Computed values

When BAs (F-43m) is measured, the shear modulus is 128 GPa (zincblende, single crystal, averaged), the Young's modulus is 388 GPa (cubic, single crystal), the C11 is 291 GPa (single crystal, 295 K, picosecond interferometry), the C12 is 79.5 GPa (zinc blende, single crystal, from C11 and literature bulk modulus) and the C44 is 173 GPa (single crystal, 295 K, picosecond interferometry). When zincblende BAs is calculated with PET-OMAD-S (machine-learned potential), the shear modulus (Hill average) is 107.7 GPa, the Young's modulus (Hill average) is 254.8 GPa, the elastic constant C11 is 243.3 GPa, the elastic constant C12 is 79.04 GPa, the elastic constant C44 is 129.2 GPa and the highest zone-centre vibration of the computed cell is 727.5 cm⁻¹.